In experiments on Pt (phase not stated), the work function is 5.7 eV (approximate, effective work function of electrode). According to revPBE, the (11-20) surface of hcp Pt in P63/mmc (8.3 Å film) has a work function Φ of 5.14 eV.

At the optB88-vdW level, Sr3P4 in Fdd2 shows a computed bandgap energy of 0.90 eV.

According to GGA-PBEsol, BeZn2F6 in C222 has a V/N of 18.5 Å3/atom.

According to GGA-PBE, a neutral Si vacancy (site 3 of 3) in triclinic SnSi3CGe3 in P1, #1 (supercell of 32 atoms) has a maximum host-atom displacement of 0.609 Å.

At the RPBE+D3 level, the (1 1 1) surface of cubic LaB6 (lanthanum hexaboride) in Pm-3m, #221 (11.9 Å slab) (remark: doubtful: it includes the strain energy of another functional's geometry) shows a surface energy σ of 1.85 J/m².

According to GGA-PBEsol, a (10-10) slab of YAuSn (thickness ≈ 8 Å) has a near-Fermi-level density of states (DOS, window half-width ≈ 0.2 eV) of 0.533 states/eV per atom.

According to LDA, Bi substituting for Se in trigonal Se in P3221 (3.7% Bi) (remark: doubtful) has a net spin magnetisation per cell of 0.175 μB and a maximum local spin moment of 0.029 μB.

At the GGA-PBE level, the diamond cubic elemental silicon (1 1 1) surface (hydrogen-terminated film, 12.6 Å thick) shows an excess energy per unit surface area vs. the bulk and free H2 molecules of 0.117 J/m².

When PbS0.5Se0.5 (alloy, Fm-3m) is measured, the band gap is 0.33 eV (300 K). At the revTPSS level, Pb2SSe in P4/nmm shows a computed widest band gap in the vicinity of the Fermi level of 0.385 eV and a computed HOMO-LUMO gap of 0.385 eV.

According to PBE+D3(BJ), a sheet of TiSSe in P3m1 (4 layers) (remark: doubtful) has a work function Φ of 5.39 eV.

At the GGA-PBEsol level, Ge substituting for Al (3-fold site) in GaAlNP in P3m1 (1 in 8) shows a computed HOMO-LUMO gap of 0.000 eV.

According to GGA-PBE, orthorhombic Ni3Pd in Pmmn, #59 has a V/N of 12.1 Å3/atom.